Simulation summary

Q: What does DFT-PBEsol give for Hf₄NiSn(101) surface [No. 124] (8.4 Å film)?
A: The surface energy is 1.75 J/m².

Q: What does r2SCAN-L give for ScRhCoSi2 [I-4m2]?
A: The density of states within about 0.2 eV of the Fermi level is 0.473 states/eV per atom.

Task: estimate the BEEF-vdW result for m-LaNbO₄.
Answer: calculated widest gap near the Fermi level 3.903 eV and calculated gap between filled and empty levels 3.903 eV
When it is measured, the band gap is 4.35 eV (monoclinic fergusonite, powder, UV-vis diffuse reflectance).

Task: estimate the DFT-r2SCAN result for Pd₂AuAg₂In₂(100) surface [No. 12] (9.1 Å film).
Answer: mean distance to the nearest neighbour 2.753 Å, distance between the film's outermost nuclei 8.333 Å and shortest distance between two atoms 2.666 Å

Q: What does vdW-DF-cx give for Sr₂IrO₃(100) surface [No. 71] (5.5 Å film)?
A: The surface energy is 1.79 J/m².

Q: What does HISS give for the (100) surface of KSnBr3 [Cmcm] (4.3 Å film)?
A: The calculated smallest direct gap is 3.373 eV.

Q: What does DFT-HSE06 give for substitutional Se on the S site (SeS) in Zn₃STe₂ [No. 186] (1 in 8)?
A: The calculated widest gap near the Fermi level is 1.357 eV and the calculated gap between filled and empty levels is 1.357 eV.

Task: estimate the MS-B86bl result for Y₂Ni₂Sn [No. 127] (remark: doubtful: it includes the strain energy of another functional's geometry).
Answer: formation energy -0.60 eV per atom